First-principles data

At the GW (G₀W₀@HSE06) level, SnRhZrLi [F-43m, cubic] shows a theoretical band gap of 1.79 eV.
According to DFT-PBEsol, GaIn3Mg2O8 [R-3m, rhombohedral] has an electron effective mass of 0.25 electron masses.
At the DFT-HSE06 level, V5HfC3N3 [P3m1, trigonal] shows a density of states within about 0.4 eV of the Fermi level of 0.331 states/eV per atom.
At the DFT-HSE06 level, antiperovskite Mn3CuN [Pm-3m] (remark: not the ground state) shows a volume of 12.8 Å³ per atom.
According to DFT-PBEsol, Au2LaBaAs2 [P-3m1, trigonal] (same cell size and shape as BaLaNi2As2) has a phonon-limited resistivity at 300 K of 87.6 μΩ cm.
Experimentally, Ni2GeO4 (cubic, Fd-3m) at ambient pressure has an ordered moment of 2.2 μB (for Ni, 4.2 K). At the DFT-PBEsol level, spinel nickel germanate (at 4 GPa) shows a largest spin moment on one atom of 1.559 μB.
At the DFT-PBEsol level, Ti4Zn3 [P6/mmm] shows a lowest optical phonon at the zone centre (negative if imaginary) of 130.5 cm⁻¹.
According to optB88-vdW, CrNiAuPd [Pmmm] has a theoretical band gap of 0.00 eV.
According to mBEEF, TiGeO4 [Cmmm, orthorhombic] has a volume of 9.9 Å³ per atom.
Experimentally, IrF3 (R-3c) has a volume of 12.13 Å³/atom (diffraction). At the DFT (LDA) level, iridium trifluoride [R-3c, rhombohedral] shows a volume of 11.1 Å³ per atom.
At the AM05 level, La3O4I [P4/mmm, tetragonal] shows a mean electronic relative permittivity of 4.677, a long-wavelength refractive index (mean over directions) of 2.163 and a birefringence (extraordinary less ordinary index) of -0.163.
At the MEAM (force field) level, Ni4Mn3Co [P4/mmm, tetragonal] (+2.4% [110] uniaxial strain) (remark: not the ground state; without LO-TO splitting) shows a highest zone-center phonon of 289 cm⁻¹.